Computed values

1. ordered In0.25Ga0.25Al0.5N (P-42c), Ge_{In} defect, site fraction 1/4: SOGGA calculated largest E_g near the Fermi energy 1.975 eV, calculated electronic gap between occupied and empty levels 0.000 eV
2. LiNbO3-type lithium tantalate: rev-vdW-DF2 calculated largest E_g near the Fermi energy 3.898 eV, calculated electronic gap between occupied and empty levels 3.898 eV; vs lab value: band gap 4.53 eV (powder, diffuse reflectance)
3. scheelite-type yttrium orthovanadate (I41/a), Zn_{V} defect, site fraction 1/4: B1WC calculated largest E_g near the Fermi energy 1.887 eV, calculated electronic gap between occupied and empty levels 0.391 eV, total spin magnetic moment of the cell 1.001 Bohr magnetons, highest spin magnetic moment among all atomic sites 0.652 Bohr magnetons; vs lab value: undoped YVO4 (I41/amd): band gap 3.7 eV (phosphor host, Eu activated)
4. magnesium sesquicarbide (C2/m), Cd_{Mg} defect, site fraction 1/24: AM05 calculated largest E_g near the Fermi energy 1.518 eV, calculated electronic gap between occupied and empty levels 1.518 eV
5. Cd5ZnS4Se2 (Pmm2), neutral Zn-on-Cd antisite (next to 3 S and 1 Se), 24-atom cell: DFT (LDA) calculated largest E_g near the Fermi energy 0.638 eV, calculated electronic gap between occupied and empty levels 0.638 eV
6. ordered Hf0.8Ti0.2S2 (P-3m1): r2SCAN+D3(BJ)-ATM calculated largest E_g near the Fermi energy 0.720 eV, calculated electronic gap between occupied and empty levels 0.720 eV
7. K2GeSe3 (P-1), P substituting for Se (site 1 of 3), 1 in 18: DFT-HSE06 calculated largest E_g near the Fermi energy 1.400 eV, calculated electronic gap between occupied and empty levels 1.400 eV, total spin magnetic moment of the cell 1 Bohr magnetons, highest spin magnetic moment among all atomic sites 0.420 Bohr magnetons
8. InAl4P4Sb (R3m), neutral Sb vacancy, 40-atom cell: DFT-HSE06 calculated largest E_g near the Fermi energy 0.293 eV, calculated electronic gap between occupied and empty levels 0.193 eV, total spin magnetic moment of the cell 1 Bohr magnetons, highest spin magnetic moment among all atomic sites 0.186 Bohr magnetons